{"formula": "Rb2Au6SnPb", "sg": "R3m", "xc": "TASK", "energy at which optical absorption first reaches 10 per micrometre [eV]": 0.820, "power reflection coefficient at 589 nm [%]": 39.68, "n(589 nm)": 2.518, "imaginary part of the refractive index at 589 nm": 2.079, "n(193 nm)": 1.086, "imaginary part of the refractive index at 193 nm": 1.365}
{"formula": "RbGaBiH", "sg": "P3m1", "xc": "SG4", "wavenumber of the lowest-lying optical phonon at the Brillouin zone centre (negative if imaginary) [cm^-1]": 67.70}
{"formula": "KH2PO3Te", "sg": "Cm", "xc": "DFT (PBEsol)", "bulk modulus K [GPa]": 20}
{"formula": "kotulskite (PdTe)", "xc": "DFT (PBEsol)", "ΘD (elastic) [K]": 196.1, "expt.": "Debye temperature = 213 K (NiAs-type hexagonal, single crystal, calorimetric, low-temperature specific heat)"}
{"formula": "MgCd3SeTe3", "sg": "Amm2", "xc": "HSE06 hybrid DFT", "me* [m_0]": 0.12}
{"formula": "TlNiAlF6", "sg": "P312", "case": "+3.6% biaxial strain in the (0001) plane", "xc": "PBEsol+DMFT", "max. long-lived d moment (PM state) [μ_B]": 1.941, "largest instantaneous d-shell magnetic moment [μ_B]": 1.956}
{"formula": "ScTi2NiO6", "sg": "R3", "xc": "HSE06 hybrid DFT", "remark": "doubtful", "largest local magnetic moment (spin contribution) [μ_B]": 1.699}
{"formula": "K2MnFCl4", "sg": "P4/mmm", "xc": "SevenNet-0 (machine-learned potential)", "wavenumber of the lowest-lying optical phonon at the Brillouin zone centre (negative if imaginary) [cm^-1]": 74.27}
{"formula": "Ge6H12N3OP", "sg": "R3m", "xc": "rVV10", "remark": "without LO-TO splitting", "maximum zone-center phonon frequency (no LO-TO splitting) [cm^-1]": 2101}
{"formula": "Mg2Hg3SSe4", "sg": "R3m", "xc": "r2SCAN meta-GGA", "remark": "doubtful: the gap is so narrow that the bands may be inverted", "harmonic mean of the directional hole effective masses [m_0]": 0.135}
{"formula": "Na2CdSTe", "sg": "P3m1", "xc": "PET-OMat-S (machine-learned potential)", "formation energy [eV atom⁻¹]": -0.85}
{"formula": "Co4Pt5In", "sg": "P4/mmm", "xc": "MACE-MPA-0 (machine-learned potential)", "V/N [A^3/atom]": 14.3}